Computed values

Within SevenNet-0 (machine-learned potential), trigonal HfTi2C3 (space group P-3m1) is found to have an E_form of -0.91 eV per atom.
Within rVV10, AlAs (under 2 GPa) is found to have a V/N of 23.2 A^3/atom. Experiment gives AlAs (F-43m) at ambient pressure a volume of 22.67 Å³/atom (diffraction).
Within PBEsol+SOC, tetragonal AlBAs2 (space group P-4m2) (biaxial ε∥ = +1%, (001) plane) is found to have a hole effective mass mh* harmonically averaged over directions of 0.210 m₀.
Within PET-OMat-S (machine-learned potential), antifluorite Rb2S (space group Fm-3m) (biaxial ε∥ = -1.2%, (110) plane) is found to have an energy difference ΔE with respect to the unstrained lattice of 0.903 meV per atom and a half-trace of the in-plane stress tensor (compression negative) of -0.320 GPa.
CdTe (biaxial ε∥ = +3.6%, (001) plane) was studied in HSE06@PBE, where its computed band-gap energy equals 1.19 eV. Experiment gives CdTe (F-43m) a band gap of 1.4 eV (p-type electrode).
Within PET-OMAD-S+D3(BJ) (machine-learned potential), rhombohedral BaTiO3 (space group R3m) (biaxial ε∥ = +1%, (0001) plane) is found to have an energy difference ΔE with respect to the unstrained lattice of 2.590 meV per atom and a half-trace of the in-plane stress tensor (compression negative) of 3.257 GPa.
tetragonal RuWN (space group P4/nmm) (using the ZrWN cell parameters) was studied in LAK, where its computed band-gap energy equals 0.00 eV.
Within rSCAN, AuCu3-type ScIn3 (space group Pm-3m) is found to have a computed band-gap energy of 0.00 eV.
4H-C was studied in GGA-PBEsol (remark: without LO-TO splitting), where its maximum zone-center phonon frequency (no LO-TO splitting) equals 1316 cm⁻¹. In experiments on C (diamond, Fd-3m), the highest zone-centre phonon is 1332 cm⁻¹ (single crystal, Raman).
Within GGA-PBE, tetragonal ordered In0.5Ga0.5N (space group P-4m2) (biaxial ε∥ = -1%, (110) plane) is found to have a computed min. direct gap of 0.192 eV. In experiments on In0.5Ga0.5N (alloy, wurtzite, P63mc), the band gap is 1.75 eV (film, 295 K, optical absorption).
delta-Pd2Al3 (space group P-3m1) was studied in GGA-PBEsol, where its V/N equals 15.8 A^3/atom.
akimotoite (MgSiO3) (space group R-3) (at 9 GPa) was studied in PET-OMAD-S (machine-learned potential), where its V/N equals 8.5 A^3/atom. Experiment gives MgSiO3 (R-3) at ambient pressure a volume of 8.75 Å³/atom (diffraction).
Within PET-OMAD-S (machine-learned potential), AlB2-type LuB2 (space group P6/mmm) is found to have a bulk modulus of 178 GPa.
Within PET-OMAD-S (machine-learned potential), tetragonal ordered In0.5Al0.5P (space group P-4m2) is found to have an elastic stiffness coefficient c44 of 43.81 GPa, a ν (Hill average) of 0.300, an estimated Vickers hardness (empirical correlation) of 5.109 GPa, a polycrystalline longitudinal sound velocity of 5.649 km/s, an aggregate shear-wave velocity VS of 3.018 km/s and a Debye temperature derived from elastic moduli of 354.1 K.
Within GGA-PBE, zinc-blende ZnS (space group F-43m) (biaxial ε∥ = -3%, (001) plane) is found to have a V/N of 19.7 A^3/atom. As measured, unstrained ZnS (F-43m) has a volume of 19.09 Å³/atom (diffraction).
zinc-blende BeTe (biaxial ε∥ = +0.8%, (001) plane) was studied in PBEsol on HSE06 bands with spin–orbit coupling, where its directionally averaged electron mobility at room temperature equals 506.4 cm2/V·s, its average in-plane electron mobility at room temperature (strain plane) equals 681.9 cm2/V·s, its cross-plane electron mobility (normal to the strained plane, 300 K) equals 155.3 cm2/V·s, its p-type carrier mobility at room temperature (orientational average) equals 673.6 cm2/V·s, its average hole mobility in the strained plane at room temperature equals 652.0 cm2/V·s and its hole mobility μ⊥ at room temperature (perpendicular to the strain plane) equals 716.7 cm2/V·s. In experiments on unstrained BeTe (zincblende, F-43m), the hole mobility is 20 cm²/(V s) (298 K).
Within r2SCAN meta-GGA, beta′-CuZn is found to have an electronic density of states near the Fermi level (within about 0.2 eV) of 0.236 states/eV per atom, an average Fermi velocity of 14.01 10⁵ m/s, a directionally averaged bare plasma frequency of 9.856 eV and a direction-averaged resistivity scaling figure of merit (ρ0λ) of 7.162 10⁻¹⁶ Ω m².
Within DFT-LDA, rhombohedral RbYS2 (space group R-3m) is found to have a computed min. direct gap of 2.674 eV.
hexagonal IrRhCu6 (space group P-6m2) was studied in GGA-PBEsol, where its lattice parameter a equals 5.162 Å, its c-axis length equals 4.177 Å, its calculated density equals 11.65 g/cm³ and its mean nearest-neighbor separation equals 2.556 Å.
tetragonal ordered Sr0.5Ca0.5 (space group P4/mmm) was studied in GGA-PBEsol, where its calculated density equals 2.302 g/cm³, its mean nearest-neighbor separation equals 4.015 Å, its average distance between Ca and its 12 nearest neighbours equals 4.023 Å and its average distance between Sr and its 12 nearest neighbours equals 4.023 Å.
rhombohedral RuMo (space group R-3m) was studied in MACE-MPA-0 (machine-learned potential) (remark: without LO-TO splitting), where its maximum zone-center phonon frequency (no LO-TO splitting) equals 61 cm⁻¹.
tetragonal MgSb2 (space group I4/mcm) was studied in MACE-MPA-0 (machine-learned potential), where its V/N equals 25.3 A^3/atom.
Within WC, C15 LaPt2 (space group Fd-3m) is found to have an electronic density of states near the Fermi level (within about 0.2 eV) of 0.376 states/eV per atom.
Within PET-OMAD-S (machine-learned potential), ZnCdS2 (space group P-4m2) is found to have a Hill-averaged shear modulus GH of 24.38 GPa, an E_Hill of 65.27 GPa, a maximum phonon frequency at Γ (simulation cell) of 303.7 cm⁻¹, a mixing energy relative to ZnS and CdS in the F-43m structure of 15.04 meV per atom, a ν (Hill average) of 0.338 and a polycrystalline longitudinal sound velocity of 4.659 km/s.
CoTe (space group P63/mmc) was studied in r2SCAN meta-GGA (remark: doubtful: a missing or small moment may come from starting with too little spin, or none), where its E_form equals 0.06 eV per atom. In the lab, it shows a formation enthalpy of -37.6 kJ/mol (NiAs type, 298 K).
Within PET-OMAD-S (machine-learned potential), tetragonal Si3C (space group P-4m2) (remark: doubtful: the cell and its end members may not have kept one structure) is found to have an enthalpy of mixing ΔH_mix with respect to pure Fd-3m silicon and Fd-3m carbon of 196.5 meV per atom.
Within GGA-PBEsol, tetragonal ZnSnP2 (space group I-42d) (using the ZnSnAs2 cell parameters) is found to have a Hill-averaged shear modulus GH of 35.73 GPa, an E_Hill of 82.76 GPa, an elastic stiffness coefficient c11 of 74.60 GPa, an elastic stiffness coefficient c12 of 23.06 GPa and an elastic stiffness coefficient c13 of 22.74 GPa.
Within EAM (force field), γ-TiAl (under 5 GPa) (remark: without LO-TO splitting) is found to have a maximum zone-center phonon frequency (no LO-TO splitting) of 322 cm⁻¹.
HfPtSi (space group F-43m) was studied in GGA-PBEsol (remark: without LO-TO splitting), where its maximum zone-center phonon frequency (no LO-TO splitting) equals 264 cm⁻¹.
Within PBE+D3(BJ), CdCl2-type CdBr2 is found to have a V/N of 29.0 A^3/atom.
cubic ordered Ti0.5Zr0.5Ni (space group Fm-3m) (using the TiNi2Al cell parameters) was studied in r2SCAN meta-GGA, where its electronic density of states near the Fermi level (within about 0.2 eV) equals 1.062 states/eV per atom, its average Fermi velocity equals 3.698 10⁵ m/s and its highest spin moment of any atom equals 0.000 μ_B.
trigonal InGa2P2As (space group P3m1) was studied in GW (G0W0 from PBE), where its computed min. direct gap equals 1.135 eV.